DFT results

ScPdAg (Fmm2) by r2SCAN+SOC -> electronic DOS in a window of about ±0.4 eV centered on the Fermi energy 0.516 states/eV per atom
AcLuSe3 (actinium lutetium selenide) (Cmcm) by HSE06 hybrid DFT (remark: without LO-TO splitting) -> top zone-centre optical mode 211 1/cm
Ta-Ni compound TaNi5 (Cmmm) by r2SCAN meta-GGA -> theoretical density 11.43 g/cm^3, average nearest-neighbor distance 2.493 Å, unit-cell parameter a 3.596 Å, b lattice parameter 10.61 Å, lattice parameter c 3.615 Å, mean Ta-site bond distance (CN = 12) 2.545 Å
Ta4CrRu3N4 (tantalum chromium ruthenium nitride) (I4mm) by mBEEF -> calculated band-gap energy 0.00 eV
RbSiH2 (C2), under biaxial strain of +2% in the (100) plane by DFT (PBEsol) -> E_strained − E_unstrained 1.102 meV per atom, mean in-plane stress σ∥ (positive = tensile) 0.378 GPa
GaIn3As2BiSb (Cm) by PET-OMat-S (machine-learned potential) (remark: without LO-TO splitting) -> top zone-centre optical mode 223 1/cm
Au8SF6 (R-3) by r2SCAN+D3(BJ)-ATM (remark: doubtful: the gap is so narrow that the bands may be crossed or inverted) -> calculated minimum direct band gap 0.496 eV
inverse Heusler Mn2RuSn (F-43m) by HISS -> magnetic moment per atom 2.08 μ_B/atom
V-Rh-Ni compound V6RhNi (Pm-3) by DFT (PBEsol) -> formation enthalpy -0.25 eV/atom
ordered Ga0.5Al0.5As0.75Sb0.25 (C2), under biaxial strain of -3% in the (001) plane by HSE06 hybrid DFT -> mean atomic volume 23.5 Å³ per atom
Zr4AgSnC2 (P-6m2) by r2SCAN meta-GGA (remark: doubtful: the average over energy may be far from the value at the Fermi level itself, and can even change the other way) -> electronic DOS in a window of about ±0.2 eV centered on the Fermi energy 0.563 states/eV per atom
hexagonal WC, under biaxial strain of +1.5% in the (11-20) plane by DFT (PBEsol) (remark: without LO-TO splitting) -> top zone-centre optical mode 603 1/cm
Ta-Rh compound TaRh (Pmma) by PBEsol+DMFT -> long-time d-shell moment in the paramagnet (maximum over sites) 0.000 Bohr magnetons, maximum instantaneous local moment of a d shell 1.253 Bohr magnetons, quasiparticle mass renormalisation 1.032
Ga7P3As3Sb (R3m) by HSE06 hybrid DFT -> calculated minimum direct band gap 0.617 eV
LaScSi (lanthanum scandium silicide) (P4/nmm) by DFT (PBEsol) -> formation enthalpy -0.62 eV/atom
Zr2PdN (zirconium palladium nitride) (R-3m) by DFT (PBEsol) -> basal-plane ρλ 10.12 10⁻¹⁶ Ω m², isotropic Poisson ratio (VRH) 0.352, vL (polycrystal) 5.534 km/s, aggregate shear-wave velocity VS 2.643 km/s, Debye temperature derived from elastic moduli 356.0 K
Co-Mo compound CoMo3 (Immm) by DFT (PBEsol) -> incompressibility 255 GPa
Zr2Sn3S10 (zirconium tin sulfide) (P-3m1) by HISS -> calculated minimum direct band gap 2.698 eV
ordered Hf0.5Zr0.5O (P321) by r2SCAN meta-GGA -> electronic DOS in a window of about ±0.4 eV centered on the Fermi energy 0.042 states/eV per atom, max. Γ phonon freq. (computed cell) 549.1 1/cm, mixing energy relative to ZrO and HfO in the P-62m structure 1.873 meV per atom
Ca3PdAs4 (calcium palladium arsenide) (Immm), constrained to the Sr3PdAs4 lattice by DFT (PBEsol) -> electronic DOS in a window of about ±0.2 eV centered on the Fermi energy 0.334 states/eV per atom
BiTeS (C2/m), +2.4% uniaxial strain parallel to [010] by DFT-LDA -> calculated band-gap energy 0.00 eV
Ti3Ga (Pm-3m) by DFT (PBEsol) -> mean atomic volume 15.6 Å³ per atom [measured: Ti3Ga (P63/mmc): volume 16.54 Å³/atom (diffraction)]
ordered AlAs0.5Sb0.5 (P3m1), under biaxial strain of -1% in the (0001) plane by TM -> mean atomic volume 25.3 Å³ per atom
Ge7Sb (R3m) by MACE-MPA-0 (machine-learned potential) -> mean atomic volume 21.1 Å³ per atom
FeNi2Te4 (C2/m) by r2SCAN meta-GGA -> electronic DOS in a window of about ±0.2 eV centered on the Fermi energy 0.704 states/eV per atom
Mg-Ta-Co compound MgTaCo2 (P4/mmm), under biaxial strain of +1.6% in the (001) plane by MS-B86bl -> magnetic moment per atom 0.34 μ_B/atom
Y-Hf-Pt-Al compound YHfPt4Al2 (P-6m2) by WC -> electronic DOS in a window of about ±0.2 eV centered on the Fermi energy 0.537 states/eV per atom
K2RuZnC6N6 (Fm-3m) by HSE06+BSE -> ground-state direct-exciton binding energy 1.301 eV, energy of the first bright exciton 4.419 eV, index of refraction n at a wavelength of 589 nm accounting for electron-hole attraction 1.815
Al2PBi (I-42d) by DFT (PBEsol) (remark: doubtful) -> average high-frequency dielectric constant 12.64, static refractive index n(0) averaged over directions 3.556
Mg2SiO4 (I-42d) by r2SCAN meta-GGA -> lowest zone-center optical phonon frequency (negative if imaginary) 98.35 1/cm, average high-frequency dielectric constant 2.662, static refractive index n(0) averaged over directions 1.631, refractive index difference ne − no -0.009 [measured: Mg2SiO4 (forsterite, Pnma): size of the birefringence 0.035 (at 589 nm, gamma minus alpha); Mg2SiO4 (olivine): refractive index 1.651 (at 589 nm, mean index)]
YInSe3 (P21/m) by r2SCAN meta-GGA -> effective mass of electrons 0.27 m0
PdNiP (palladium nickel phosphide) (P-62m) by r2SCAN meta-GGA -> electronic DOS in a window of about ±0.4 eV centered on the Fermi energy 0.511 states/eV per atom